Formula, Symmetry, Case, Functional, Result, experiment
Au2Ti6N5, R-3m, -, r2SCAN, shear modulus 81 GPa; Young's modulus 217 GPa, -
CuSi2O5, P2/m, -, r2SCAN+U+rVV10, bulk modulus 59 GPa, -
PbB2O4, Pccn, neutral V(O), r2SCAN, change of the net moment by a vacancy 0.00 μB, -
Rh2Lu2CaGeSi2, Cmcm, -, r2SCAN, volume 19.2 Å³ per atom, -
In11Ga12Sn2P23 (indium gallium tin phosphide), P3m1, -, HSE06, calculated band gap 0.80 eV, -
thortveitite-type In2Ge2O7, -, -, r2SCAN+rVV10, bulk modulus 151 GPa, -
K3TlNbO3F3, I4mm, -, r2SCAN+rVV10, density 4.56 g/cm³; energy above competing phases 29 meV/atom; cohesive energy 4.78 eV/atom, -
Hf3N4 (hafnium nitride), Pnma, -, HSE06, calculated least direct gap 1.87 eV; calculated band gap with spin-orbit coupling 1.83 eV, "Hf3N4 (I-43d): band gap = 2.05 eV (soft X-ray absorption and emission spectroscopy); Hf3N4 (cubic (c-Hf3N4), I-43d): band gap = 1.8 eV"
TiTaC2 (titanium tantalum carbide), P4/mmm, -, r2SCAN, density 9.85 g/cm³; energy above competing phases -1 meV/atom; cohesive energy 7.87 eV/atom; states at Fermi level 0.29 per eV per atom, -
Mg17Zn5Ga2Se24 (magnesium zinc gallium selenide), Pm, (310) slab, r2SCAN, surface energy 0.47 J/m², -
Bi4Fe8O19 (bismuth iron oxide), P2/m, -, r2SCAN+U, bulk modulus 96 GPa, -
HfTa3Si2, Fmm2, -, r2SCAN, density 13.02 g/cm³; energy above competing phases 34 meV/atom; cohesive energy 7.24 eV/atom; states at Fermi level 0.54 per eV per atom, -
Sr3In intermetallic, Pnma, -, r2SCAN, energy of formation -0.32 eV per atom, -
Sr6Pb2O, Fm-3m, -, r2SCAN, volume 33.0 Å³ per atom, -
ZnPd(BO3)2, P21/c, -, r2SCAN+rVV10, bulk modulus 181 GPa, -
ScZr2N (scandium zirconium nitride), Cmmm, -, r2SCAN, energy of formation -0.99 eV per atom, -
BaInO3 (barium indium oxide), Pm-3m, -, r2SCAN, largest atomic moment 0.33 μB; magnetisation 0.15 T; size of the spin polarisation at Fermi level 100 %; lead of parallel spins over the best other order 21 meV per magnetic atom, -
KSr4GdYAl(BO3)6, P1, -, r2SCAN, density 4.38 g/cm³; energy above competing phases 25 meV/atom; cohesive energy 6.47 eV/atom, -
ScCaBO4, Pnma, -, r2SCAN, bulk modulus 131 GPa, -
CuV2O6, P21/c, -, HSE06, energy of formation -2.02 eV per atom, -
Mg2Ba2As2S, R-3m, -, r2SCAN+rVV10, shear modulus 34 GPa; Young's modulus 82 GPa, -
HfSn2O6 (hafnium tin oxide), Cmmm, -, HSE06, calculated band gap 3.39 eV, -
Zr8Ga3Si5Te8, P-4m2, (001) slab, PBEsol, surface energy 0.32 J/m², -
Rh2NbGa intermetallic, Fm-3m, -, r2SCAN, calculated band gap 0.00 eV, -